Calculated properties

We ran PET-OMAD-S (machine-learned potential) on Si in Pm-3m and found that its highest zone-centre vibration of the computed cell is 277.1 cm⁻¹.

When Si0.5Ge0.5 (alloy, amorphous) is measured, the optical gap is 1.45 eV (film, hydrogenated a-Si,Ge:H, about 50 at.% Ge, glow discharge, Tauc plot). When zinc-blende Si0.5Ge0.5 in No. 216 ((001) in-plane biaxial strain of -0.8%) is calculated with GLLB-SC, the computed band gap is 0.81 eV.

When BaSr2Ti3O9 in P4/mmm is calculated with rigid-ion Morse (force field), the volume is 12.3 Å³/atom.

When Li2ZnZrH8 in No. 2 (pressure: 5 GPa) is calculated with PBE0, the computed smallest direct gap is 3.738 eV.

We ran PET-MAD-S 1.6 (machine-learned potential) on InGa2Bi3 in No. 156 and found that its volume is 34.2 Å³/atom.

In the lab, unstrained CdCr2S4 (normal cubic spinel, Fd-3m) shows an ordered moment of 3 μB (single crystal, for Cr, 2 K, SQUID magnetometry). When spinel CdCr2S4 in Fd-3m (+2.25% biaxial strain in the (001) plane) is calculated with DFT-PBE, the largest spin moment on one atom is 2.730 μB, the energy relative to the unstrained cell is 5.834 meV/atom and the mean in-plane stress, positive in tension is 2.111 GPa.

When Al2In2BiAs2Sb in Pmm2 (-3% uniaxial strain along [010], other dimensions held) is calculated with PBE+D3, the computed band gap is 0.00 eV.

We ran DFT-PBEsol on Sb2S in No. 64 (pressure: 6 GPa) and found that its volume is 22.2 Å³/atom.

We ran DFT-PBE on LaSbO3 in No. 11 and found that its mean electron mass is 2.31 m_e.

When W2CoNi in No. 47 is calculated with PET-OMat-S (machine-learned potential) (remark: without LO-TO splitting), the top optical phonon is 238 cm-1.

We ran r2SCAN+rVV10 on CdI2-type magnesium iodide ((0001) in-plane biaxial strain of -0.8%) and found that its energy relative to the unstrained cell is 0.907 meV/atom and its mean in-plane stress, positive in tension is -0.516 GPa.

When KScHf2O6 in No. 25 is calculated with DFT-PBE, the energy of formation is -3.12 eV/atom.

As measured, unstrained CrSi2 (P6222) has a smallest direct gap of 0.67 eV (optical absorption). When hexagonal chromium disilicide (+1.2% uniaxial deformation along [0001]) is calculated with HSEsol, the computed smallest direct gap is 1.614 eV.

We ran DFT-PBE on MgZrTa2O8 in No. 8 and found that its lattice constant a is 15.92 Å, its lattice constant b is 3.738 Å, its lattice constant c is 5.251 Å, its density is 6.441 g/cm³, its mean distance to the nearest neighbour is 1.954 Å and its β of the conventional cell is 92.42 °.

We ran DFT-PBEsol on LiAlPI in No. 186 (ε_biax = +2% in the (0001) plane, all other strains zero) and found that its energy relative to the unstrained cell is 3.711 meV/atom and its mean in-plane stress, positive in tension is 1.138 GPa.

When GaLuO3 in No. 155 is calculated with DFT-PBE, the mean electron mass is 0.30 m_e.

When LiMg in No. 166 is calculated with DFT-PBE, the density is 1.231 g/cm³, the mean distance to the nearest neighbour is 3.093 Å, the lattice constant a is 3.108 Å, the lattice constant c is 15.12 Å and the mean distance from the Mg site to its 12 nearest neighbours is 3.101 Å.

When ordered Si0.75Ge0.25O2 in No. 148 ((0001) in-plane biaxial strain of +3%) is calculated with DFT-PBEsol, the strain normal to the (0001) plane is -2.515 %.

We ran DFT-PBEsol on Ag2PdSn in Pm and found that its shortest distance from Sn to its first shell of neighbours is 2.813 Å and its longest distance from Sn to its first shell of neighbours is 3.115 Å.

When Li2Eu in No. 227 is calculated with DFT-PBEsol, the net moment is 2.55 μB/atom.

When Pb2CGe in No. 156 is calculated with DFT-PBE, the energy of formation is 1.02 eV/atom.

When Zr2CN in No. 166 ((0001) in-plane biaxial strain of -1%) is calculated with LAK, the density of states within about 0.2 eV of the Fermi level is 0.233 states/eV per atom and the mean Fermi velocity is 8.757 10⁵ m/s.

When SnSi7C8 in Cm (+3% shear strain between [001] and [010]) is calculated with DFT-r2SCAN, the computed band gap is 1.77 eV.

When Li4CoAuIn2 in No. 160 is calculated with DFT-PBEsol, the density is 6.907 g/cm³, the mean distance to the nearest neighbour is 2.641 Å, the lattice constant a is 4.426 Å, the lattice constant c is 21.82 Å and the mean distance from the Au site to its 14 nearest neighbours is 2.918 Å.

When rutile nickel fluoride in No. 136 ((001) in-plane biaxial strain of -0.8%) is calculated with DFT-r2SCAN, the net moment is 0.00 μB/atom.

We ran PET-MAD-S 1.6 (machine-learned potential) on AgCu2Al in F-43m (remark: without LO-TO splitting) and found that its top optical phonon is 264 cm-1.

We ran DFT-PBE on Li2NiMn3O8 in No. 166 ((0001) in-plane biaxial strain of +0.5%) (remark: not the ground state) and found that its volume is 10.0 Å³/atom.

When β-iron telluride is calculated with rVV10, the energy of formation is 0.01 eV/atom.

We ran DFT-r2SCAN on CsRb2Fe3F9 in P63/mmc and found that its net moment is 0.00 μB/atom.

When HfSnS4 in No. 115 (pressure: 1.5 GPa) is calculated with MACE-MPA-0 (machine-learned potential), the volume is 21.4 Å³/atom.

When Al2NP in No. 26 is calculated with PBE+D4, the lowest optical phonon at the zone centre (negative if imaginary) is 135.3 cm⁻¹.

When Pb3Hf2TiO9 in No. 6 is calculated with DFT-HSE06, the computed smallest direct gap is 4.044 eV.